DFT results

## Al7Co3Ti6 (Pmm2)
PET-OMat-S (machine-learned potential) results
volume: 14.7 Å³ per atom

## GeNi3Si4 (R3)
MACE-MPA-0 (machine-learned potential) results
volume: 12.9 Å³ per atom

## Cr4AlSnC2 (P-6m2), -2.4% biaxial strain in the (0001) plane
PET-OMat-S (machine-learned potential) results
volume: 11.7 Å³ per atom

## SnSiO4 (C2), at 3 GPa
PET-MAD-S 1.6 (machine-learned potential) results
volume: 15.8 Å³ per atom

## GeO8SiZr2 (I-4), -2.4% uniaxial strain along [110]
MACE-MPA-0+D3(BJ) (machine-learned potential) results
volume: 10.3 Å³ per atom

## Hg6S5Se (P-4m2)
GGA-PBEsol results
volume: 25.9 Å³ per atom

## GePdPtSi (Pmn21)
GGA-PBEsol results
volume: 15.3 Å³ per atom

## La3VO6 (Cmc21)
PBE+U results
volume: 16.3 Å³ per atom

## Fe3NiN (Pm-3m)
r²SCAN results
volume: 10.7 Å³ per atom

## Ag6IrRh (P-6m2)
r²SCAN results
volume: 16.4 Å³ per atom

## WMoN2 (P63/mmc)
optB88-vdW results
volume: 10.2 Å³ per atom

## diopside (CaMgO6Si2) (C2/c), +2% biaxial strain in the (001) plane
rigid-ion Morse (force field) results
volume: 11.6 Å³ per atom
measured: unstrained CaMgO6Si2 (C2/c): volume = 10.93 Å³/atom (10 K, diffraction)

## AgCu6In5 (P3m1)
MACE-MPA-0 (machine-learned potential) results
volume: 18.5 Å³ per atom

## Ag2CuSn (Pmn21), at 15 GPa
GGA-PBEsol results
volume: 15.1 Å³ per atom

## BaPb3 (R-3m), -2% uniaxial strain along [0001]
LDA results
volume: 31.0 Å³ per atom

## ordered Si0.5Sn0.5 (Cm), -1.5% biaxial strain in the (001) plane
PET-OMAD-S (machine-learned potential) results
volume: 26.1 Å³ per atom

## WMoO6 (P4/mmm)
LDA results
volume: 13.4 Å³ per atom

## HgZnS2 (P63mc)
r²SCAN results
volume: 22.7 Å³ per atom

## ordered Sn0.5Ge0.5 (P63/mmc)
WC results
volume: 24.5 Å³ per atom

## PdTe2 (P-3m1), -3% biaxial strain in the (0001) plane
GGA-PBE results
volume: 25.3 Å³ per atom
measured: unstrained PdTe2 (P-3m1): volume = 23.90 Å³/atom (113 K, diffraction)

## LuGaAlN3 (Imm2)
RPBE results
volume: 11.0 Å³ per atom

## Cu3Zn3OS5 (P3m1), at 3 GPa
PBE+D3(BJ) results
volume: 16.4 Å³ per atom

## Ba2FeNbO6 (P4/mmm), -1% biaxial strain in the (001) plane
GGA-PBEsol results
volume: 13.1 Å³ per atom

## Al3La2O9Y (Cmmm), +3.6% biaxial strain in the (001) plane
GGA-PBE results
volume: 11.3 Å³ per atom

## PbSi5Sn2 (Cmm2)
GGA-PBEsol results
volume: 25.4 Å³ per atom

## Au3Pd3Sn2 (P-6m2)
GGA-PBEsol results
volume: 17.1 Å³ per atom

## As2Ga3P (Cm), +1% uniaxial strain along [010]
MACE-MPA-0 (machine-learned potential) results
volume: 22.8 Å³ per atom

## N3Nb2 (P-3m1)
GGA-PBEsol results
volume: 10.3 Å³ per atom

## 2H-CuO2Sc (P63/mmc)
GGA-PBEsol results
volume: 12.6 Å³ per atom
measured: volume = 12.78 Å³/atom (200 K, diffraction)

## ordered CdS0.5Se0.5 (R3m), +1% biaxial strain in the (0001) plane
PBE+D3 results
volume: 27.5 Å³ per atom

## Na2O3Si (Cmc21)
r²SCAN results
volume: 12.7 Å³ per atom
measured: volume = 12.58 Å³/atom (diffraction)

## Fe3Si (Pm-3m)
LAK results
remark: doubtful
volume: 12.3 Å³ per atom
measured: Fe3Si (Fm-3m): volume = 11.24 Å³/atom (diffraction)